formula; symmetry; system; expt.; functional; remark; result
CuFePt2F12; P-1; -2.25% uniaxial strain along [100]; -; GGA-PBEsol; -; "a-axis length 4.953 Å; cell parameter along the b axis 5.447 Å; c-axis lattice parameter 8.759 Å; ρ 6.083 g/cm^3; average nearest-neighbor distance ⟨dNN⟩ 1.955 Å; ⟨ε⊥⟩ 0.399 %"
Hf2S3Se3Zr; P3m1, #156; -; -; rev-vdW-DF2; -; atomic volume 23.5 A^3/atom
Hf2TiSiO8; I-4m2; +2% biaxial strain in the (001) plane, other dimensions held; -; PET-OMat-S+D3(BJ) (machine-learned potential); -; "E(ε) − E(0) 12.75 meV atom⁻¹; direction-averaged in-plane stress σip (positive for tension) 8.398 GPa"
In2AlAs2Sb; Imm2; -1% uniaxial strain along [001]; -; CHGNet 0.3.0 (machine-learned potential); -; frequency of the lowest Γ-point optical mode (negative values denote imaginary frequencies) 23.87 cm^-1
HfS3; P21/m, #11; +3% isotropic strain within the (001) plane; -; PBE+D3(BJ); -; me* 0.65 mₑ
W2Mo2Se7Te; Cm; -; -; r2SCAN+rVV10; -; theoretical VBM–CBM gap 1.00 eV
CHfMo; P3m1, #156; -; -; GGA-PBEsol; -; atomic volume 13.8 A^3/atom
Cu2CdTiS4; I-42m; -2.25% biaxial strain in the (110) plane, other dimensions held; -; GGA-PBEsol; -; "average nearest-neighbor distance ⟨dNN⟩ 2.269 Å; minimum first-shell distance around Cd 2.473 Å; maximum first-shell Cd–neighbour separation r_max 2.476 Å"
BiLuNi; F-43m, #216; cell parameters taken from LuNiSb; -; PET-OMat-S+D3(BJ) (machine-learned potential); -; "longitudinal wave velocity of the polycrystalline aggregate 4.199 km s⁻¹; transverse sound velocity vt of the polycrystalline aggregate 2.426 km s⁻¹; ΘD (elastic) 297.1 K"
NbO8Si2Zr; I-4m2, #119; -; -; GGA-PBE; doubtful; DOS near EF (about ±0.4 eV) 0.241 states/eV per atom
AlN; Fm-3m; -; AlN (F-43m): smallest direct gap = 5.93 eV (film, spectroscopic ellipsometry); HSE; -; theoretical minimum vertical band gap 6.824 eV
ordered In0.5Al0.5P0.75As0.25; Pm, #6; -; -; HSE06@PBE; -; theoretical minimum vertical band gap 1.769 eV
GeHf2O8Zr; P2, #3; cell parameters taken from Hf2TiGeO8; -; revTPSS; -; theoretical minimum vertical band gap 4.325 eV
CSn; P63mc, #186; external pressure of 12 GPa; -; PET-OMat-S (machine-learned potential); -; atomic volume 15.1 A^3/atom
O6ReW; P4/mmm, #123; external pressure of 7.5 GPa; -; GGA-PBE; -; atomic volume 13.5 A^3/atom
O3PbTi; R3m, #160; -; -; r²SCAN; -; theoretical minimum vertical band gap 2.827 eV